DFT results

formula & symmetry & theory & result & measured \\
\hline
KYO2 & R-3m & G0W0 with the Bethe-Salpeter equation (from r2SCAN) & calculated optical gap by G0W0 and the Bethe-Salpeter equation 5.85 eV; energy of the lowest direct exciton by G0W0 and the Bethe-Salpeter equation 5.92 eV; calculated binding energy of the exciton that the optical gap counts 0.70 eV & - \\
zircon (ZrSiO$_{4}$) & - & DFT-r2SCAN & volume 10.9 Å³ per atom & volume 10.94 Å³/atom (diffraction) \\